Computed values

PET-MAD-S 1.6 (machine-learned potential) gives Si-III (-1.5% (001) biaxial strain) a volume per atom of 18.0 Å^3/atom. Experimentally, unstrained Si (Ia-3) has a volume of 18.26 Å³/atom (diffraction).

PET-OMat-S (machine-learned potential) gives LuCrAsS in P4/nmm (remark: doubtful: it relaxed to a cell whose proportions differ from the given one's by over 8%) a bulk modulus B of 45 GPa.